Simulation summary

| Compound | Symmetry | System | Theory | Remark | Result | measured |
|---|---|---|---|---|---|---|
| Rb3RhIrI9 | No. 187 | - | vdW-DF-cx | - | net spin moment 0.0 Bohr magnetons per atom | - |
| HfTi2AlC2 | P63/mmc | (10-10) surface | r2SCAN meta-GGA | - | vacuum work function 3.8 eV | - |
| TlV4S8 | R3m | - | r2SCAN meta-GGA | the magnetic order is undecided | net spin moment 0.0 Bohr magnetons per atom | - |
| L12 YAl3 | - | - | r2SCAN meta-GGA | - | formation enthalpy -0.4 eV/atom | YAl3 (P63/mmc): formation enthalpy = -186 kJ/mol (give or take 0.019, at 298 K, by high-temperature Calvet calorimetry) |
| rutile ZnF2 | P42/mnm | - | r2SCAN+rVV10 | - | electron effective mass m* 0.45 m_0 | - |
| Tl2Sr11Zn23O36 | P1 | - | HSE06 hybrid DFT | - | mean atomic volume 13 Å^3/atom | - |
| AlB2-type TiB2 | P6/mmm | (10-12) surface | r2SCAN meta-GGA | - | surface energy γ 3.9 J/m2 | - |
| (0001) SrY2Rh9 surface | No. 166 | - | BEEF-vdW, on RPBE's structures | - | H adsorption energy (BEEF-vdW) -0.61 eV; BEEF-vdW adsorption energy of CH3 0.43 eV; difference in adsorption energies (H minus CH3) at the BEEF-vdW level -1.04 eV | - |
| CsNi2B2 | No. 12 | - | r2SCAN meta-GGA | - | ρ_calc 4.91 g/cm^3; formation energy ΔEcp relative to the most competing phases 17 meV per atom; atomization energy per atom 4.65 eV/atom; DOS at the Fermi level 0.29 per eV per atom | - |
| (001) V2Ga5 surface | No. 127 | - | r2SCAN meta-GGA | - | vacuum work function 3.7 eV | - |
| (11-22) Li2Ca6NiCu3As6 surface | No. 189 | non-spin-polarized | r2SCAN+rVV10 | - | surface energy γ 1.1 J/m2 | - |
| aragonite CaCO3 | - | - | r2SCAN meta-GGA | - | mean atomic volume 11 Å^3/atom | volume = 11.35 Å³/atom (diffraction) |